DFT-PBEsol gives LiCuZr4Sb6 (I-42m, No. 121) (-3% uniaxial strain along [110]) a N(E) within ~0.4 eV of E_F of 0.563 states/eV per atom and a σ (uniaxial, tension positive) of -2.514 GPa.
DFT-PBEsol gives Ga6P3AsSb2 (Pm, No. 6) a volume of 23.2 Å3/atom.
r²SCAN+rVV10 predicts that Na2TaNbO6 (C2, No. 5) has an E_form of -2.83 eV per atom.
DFT-HSE06 gives MnPSe3 (R-3, No. 148) (at 8 GPa) a calculated direct band gap of 1.583 eV and a maximum spin magnetic moment on a single atom of 4.341 Bohr magnetons. When MnPSe3 (R-3) at ambient pressure is measured, the band gap is 2.29 eV (295 K, optical transmission). When MnPSe3 (layered rhombohedral, R-3) at ambient pressure is measured, the ordered moment is 4.666 μB (powder, for Mn, 15 K, neutron magnetic PDF).
PET-MAD-S 1.6 (machine-learned potential) predicts that Ge8SSe3Te4 (C2/m, No. 12) has a frequency of the lowest Γ-point optical mode (negative values denote imaginary frequencies) of -126.8 cm⁻¹.
r²SCAN+D3(BJ) gives W4S3Se4Te (P3m1, No. 156) (at 1 GPa) a relative change in volume ΔV/V_0 of -2.056 %.
SevenNet-0 (machine-learned potential) gives Li2NbOsO6 (R3, No. 146) (-1.6% biaxial strain in the (0001) plane) a volume of 10.5 Å3/atom.
DFT (LDA) gives 2H-SnS2 a calculated direct band gap of 1.464 eV. Experimentally, SnS2 (P-3m1) has a smallest direct gap of 2.88 eV (CdI2 type, single crystal, forbidden direct transitions, optical absorption).
DFT-r2SCAN predicts that HfSiSe (P4/nmm, No. 129) (+2% biaxial strain in the (001) plane) has a calculated energy gap of 0.17 eV.
DFT-r2SCAN predicts that HfTa3C4 (C2/m, No. 12) (-2% biaxial strain in the (100) plane) has a volume of 11.1 Å3/atom.
DFT (LDA) predicts that WMo2ReSe8 (P-6m2, No. 187) has a maximum spin magnetic moment on a single atom of 0.002 Bohr magnetons.
PET-OMat-S (machine-learned potential) gives Cd2Sb2Te5 (P-3m1, No. 164) (remark: doubtful: it includes the strain energy of another functional's geometry) an E_form of -0.19 eV per atom.
DFT-PBEsol predicts that YScTa2O8 (P2, No. 3) (+1.5% biaxial strain in the (010) plane, other dimensions held) has a calculated energy gap of 4.02 eV.
DFT-PBE predicts that ScCu2InO4 (P-3m1, No. 164) has a B_0 of 127 GPa.
DFT (LDA) gives LiPNF (R3m, No. 160) a calculated energy gap of 1.06 eV.
B3LYP predicts that ZrO2 (P4_2/nmc, No. 137) (-1.5% biaxial strain in the (110) plane) has a calculated energy gap of 5.94 eV. Experiment gives unstrained ZrO2 (tetragonal, P42/nmc) a band gap of 5.8 eV.